Q: What does GGA-PBEsol give for Mn2IrCo (C2/m) (at 2.5 GPa) (remark: not the ground state)?
A: The electronic density of states near the Fermi level (within about 0.2 eV) is 1.454 states/eV per atom, the Fermi-surface average of vF is 2.847 10⁵ m/s, the degree of spin polarisation around EF is -9.54 % and the maximum local spin moment is 0.399 Bohr magnetons.

Q: What does AM05 give for delta-hafnium(III) nitride?
A: The electronic density of states near the Fermi level (within about 0.2 eV) is 0.299 states/eV per atom, the Fermi-surface average of vF is 11.03 10⁵ m/s, the Voigt–Reuss–Hill shear modulus is 171.2 GPa, the Young's modulus (Voigt–Reuss–Hill average) is 429.1 GPa, the stiffness matrix element C11 is 648.4 GPa and the stiffness matrix element C12 is 110.3 GPa.
Experimentally, it has a shear modulus of 174 GPa (rock salt), a Young's modulus of 530 GPa (fcc), a C11 of 679 GPa (rock salt) and a C12 of 119 GPa (295 K, neutron scattering).

Q: What does r²SCAN give for RhCuAl₂ (P4mm, #99) (+2% (001) biaxial strain)?
A: The electronic density of states near the Fermi level (within about 0.2 eV) is 0.438 states/eV per atom and the Fermi-surface average of vF is 4.983 10⁵ m/s.

Task: estimate the LDA (VWN) result for Zr2CO (P63/mmc).
Answer: electronic density of states near the Fermi level (within about 0.2 eV) 0.258 states/eV per atom

Q: What does DFT-LDA give for ZrNb2MoN4 (P-3m1) (-1% biaxial strain in the (11-20) plane) (remark: doubtful: the k-mesh, or the interpolation on it, may be too coarse)?
A: The electronic density of states near the Fermi level (within about 0.2 eV) is 0.386 states/eV per atom.

Task: estimate the GGA-PBE result for W (Im-3m).
Answer: electronic density of states near the Fermi level (within about 0.2 eV) 0.446 states/eV per atom and Fermi-surface average of vF 8.024 10⁵ m/s

Task: estimate the GGA-PBEsol result for Ta₃W₃N₄ (P4mm, #99).
Answer: electronic density of states near the Fermi level (within about 0.2 eV) 0.275 states/eV per atom

Q: What does GGA-PBEsol give for Mo₂CoS₄ (C2/m, #12)?
A: The electronic density of states near the Fermi level (within about 0.2 eV) is 0.500 states/eV per atom.

Task: estimate the GGA-PBEsol result for CoSi2 (P4/mmm).
Answer: electronic density of states near the Fermi level (within about 0.2 eV) 0.578 states/eV per atom and maximum local spin moment 0.103 Bohr magnetons

Q: What does GGA-PBEsol give for CoPt2NiSi4 (Pm) (+2% uniaxial strain along [001])?
A: The electronic density of states near the Fermi level (within about 0.2 eV) is 0.260 states/eV per atom, the strain energy is 3.396 meV/atom and the uniaxial stress σ (positive in tension) is 4.093 GPa.

Task: estimate the RPBE result for epsilon-FeSi-type nickel monosilicide.
Answer: electronic density of states near the Fermi level (within about 0.2 eV) 0.359 states/eV per atom

Q: What does GGA-PBE give for TaSbS5 (I4mm)?
A: The electronic density of states near the Fermi level (within about 0.2 eV) is 0.443 states/eV per atom.

Q: What does DFT-LDA give for TaMoS₄ (P-6m2, #187) (+1.5% (0001) biaxial strain)?
A: The electronic density of states near the Fermi level (within about 0.2 eV) is 0.398 states/eV per atom, the strain energy is 6.950 meV/atom and the mean in-plane stress σ∥ (positive = tensile) is 4.155 GPa.

Task: estimate the DFT-LDA result for RuCuAl₄ (Cmmm, #65) (-1% (100) biaxial strain).
Answer: electronic density of states near the Fermi level (within about 0.2 eV) 0.320 states/eV per atom, strain energy 2.262 meV/atom and mean in-plane stress σ∥ (positive = tensile) -2.618 GPa

Task: estimate the GGA-PBE result for Mg₃B₅C (Amm2, #38) (+2.4% (010) biaxial strain).
Answer: electronic density of states near the Fermi level (within about 0.2 eV) 0.162 states/eV per atom, strain energy 11.89 meV/atom and mean in-plane stress σ∥ (positive = tensile) 8.627 GPa

Q: What does GGA-PBEsol give for MoNbCN (Pm, #6) (using the TaNbCN cell parameters)?
A: The electronic density of states near the Fermi level (within about 0.2 eV) is 0.459 states/eV per atom.

Q: What does GFN1-xTB (tight binding) give for SnGe5Si2 (R3m) (-0.75% biaxial strain in the (0001) plane)?
A: The electronic density of states near the Fermi level (within about 0.2 eV) is 0.073 states/eV per atom, the strain energy is 1.210 meV/atom and the mean in-plane stress σ∥ (positive = tensile) is -0.971 GPa.

Q: What does DFT-LDA give for NiO (Fm-3m) (remark: not the ground state)?
A: The electronic density of states near the Fermi level (within about 0.2 eV) is 0.885 states/eV per atom, the Fermi-surface average of vF is 4.278 10⁵ m/s and the maximum local spin moment is 0.007 Bohr magnetons.
Experiment gives it an ordered moment of 1.81 μB (single crystal, for Ni, form factor extrapolated to Q = 0, neutron diffraction).

Q: What does r²SCAN give for NbW (R-3m, #166)?
A: The electronic density of states near the Fermi level (within about 0.2 eV) is 1.042 states/eV per atom.

Task: estimate the DFT-LDA result for Ba2InBi (Amm2) (+2.4% shear strain between [100] and [001]).
Answer: electronic density of states near the Fermi level (within about 0.2 eV) 0.646 states/eV per atom and Fermi-surface average of vF 3.080 10⁵ m/s

Task: estimate the GGA-PBE result for CoFe (C2/m) (+1.5% uniaxial strain along [010]).
Answer: electronic density of states near the Fermi level (within about 0.2 eV) 0.872 states/eV per atom, degree of spin polarisation around EF -66.28 %, maximum local spin moment 2.597 Bohr magnetons, strain energy 1.812 meV/atom and uniaxial stress σ (positive in tension) 3.522 GPa
In the lab, unstrained CoFe (ordered CsCl type, Pm-3m) shows an ordered moment of 3.05 μB (for Fe, approximate).

Task: estimate the GGA-PBE result for FeB-type TiSi (Pnma).
Answer: electronic density of states near the Fermi level (within about 0.2 eV) 0.309 states/eV per atom

Task: estimate the GGA-PBEsol result for TaNb3N4 (R-3m).
Answer: electronic density of states near the Fermi level (within about 0.2 eV) 0.442 states/eV per atom

Q: What does DFT-LDA give for MoRu (P4/mmm)?
A: The electronic density of states near the Fermi level (within about 0.2 eV) is 1.040 states/eV per atom and the Fermi-surface average of vF is 6.184 10⁵ m/s.